| formula | symmetry | case | experiment | method | remark | result |
|---|---|---|---|---|---|---|
| monoclinic SnH2F2 | C2/c | at 1 GPa | - | HSE06+D3 | doubtful: it relaxed to a cell whose proportions differ from the given one's by over 8% | theoretical bandgap energy 6.7 eV |
| Ag13In3 | Amm2 | +2% uniaxial strain along [100] | - | BEEF-vdW | - | density of states N(E) averaged over approximately EF ± 0.4 eV 0.311 states/eV per atom; strain energy 0.744 meV atom⁻¹; uniaxial stress (tension positive) 0.471 GPa |
| tetragonal barium zirconate | I4/mcm | +6.75% shear strain between [100] and [001] | - | WC | - | conduction-band effective mass 0.49 m0 |
| rhombohedral LiScSeTe | R3m | - | - | HSE06 | - | ΔHf -1.3 eV atom⁻¹ |
| rhombohedral Sb2Se2Te | R-3m | -1% uniaxial strain along [0001] | - | r²SCAN+D4 | - | strain energy 0.302 meV atom⁻¹; uniaxial stress (tension positive) -0.290 GPa |
| trigonal ZrTiSe2Te2 | P-3m1 | - | - | r²SCAN+rVV10 | - | theoretical density 5.849 g/cm3; average nearest-neighbor distance 2.738 Å; unit-cell edge length a 3.759 Å; unit-cell parameter c 12.81 Å; average of the 6 shortest interatomic distances from the Ti site 2.603 Å |
| tetragonal CeIrAl4Si2 | P4/mmm | - | band gap 0 eV (a metal, no gap) | LDA | - | theoretical bandgap energy 0.0 eV |
| Cr4Cu2CN | Pmm2 | - | - | MS1 | doubtful | net magnetization 0.6 μB per atom |
| monoclinic Ta2MoWSi2C6 | Cm | - | - | HISS | - | density of states N(E) averaged over approximately EF ± 0.4 eV 0.241 states/eV per atom |
| tetragonal Pt2Ag3 | I4/mmm | - | - | r2SCAN | - | atomic volume 16 Å³ per atom |
| rhombohedral La6UO12 | R-3 | +1% biaxial strain in the (0001) plane | unstrained La6UO12 (R-3): a = 10.468, c = 9.982 Å (diffraction) | r2SCAN | - | unit-cell edge length a 10.58 Å; unit-cell parameter c 9.917 Å; theoretical density 6.544 g/cm3; average nearest-neighbor distance 2.274 Å; d_min(La–first shell) 2.373 Å; maximum distance from La to its first-shell neighbors 2.829 Å |
| rhombohedral MgAlGaHfO6 | R3 | - | - | BLYP | - | conduction-band effective mass 0.44 m0 |
| orthorhombic MnPt5 | Amm2 | - | - | PBEsol+DMFT | doubtful: differences from other cells or methods may come from unequal k-meshes, smearings or other settings | largest local d moment surviving at long times in the paramagnet 3.904 Bohr magnetons; maximum instantaneous local moment of a d shell 4.017 Bohr magnetons |
| orthorhombic Hg5STe4 | Imm2 | - | - | Stillinger-Weber (force field) | - | atomic volume 32 Å³ per atom |
| La4ZnAg2In | R-3m | - | - | BEEF-vdW | - | density of states N(E) averaged over approximately EF ± 0.2 eV 1.200 states/eV per atom |
| cubic Li3Ge | Fm-3m | - | - | r2SCAN | - | theoretical bandgap energy 0.0 eV |
| trigonal Ca2PbO3 | P-3m1 | - | - | LDA | - | ΔHf -2.8 eV atom⁻¹ |
| monoclinic Cd3HgSSe3 | Pm | - | - | PET-OMAD-S (machine-learned potential) | - | K0 53 GPa |
| orthorhombic Ta2W3Sn | Cmmm | - | - | SG4 | - | ΔHf 0.1 eV atom⁻¹ |
| CuGaSi2O6 | R3 | at 20 GPa | - | HSE06 | doubtful | direction-averaged hole mass mh (harmonic mean) 3.923 m0 |
| tetragonal InCuFe2Te4 | I-42m | - | - | PBEsol+DMFT | - | largest local d moment surviving at long times in the paramagnet 2.723 Bohr magnetons; maximum instantaneous local moment of a d shell 2.862 Bohr magnetons |
| Ni7AgIn4 | Imm2 | at 10 GPa | - | r2SCAN | - | density of states N(E) averaged over approximately EF ± 0.4 eV 0.608 states/eV per atom |
| orthorhombic CoZnAl2 | Cmcm | - | - | r²SCAN+rVV10 | - | atomic volume 13 Å³ per atom |
| GeH3BCl5NSi | P21/m | at 1 GPa | - | HSE06+D3 | - | atomic volume 19 Å³ per atom |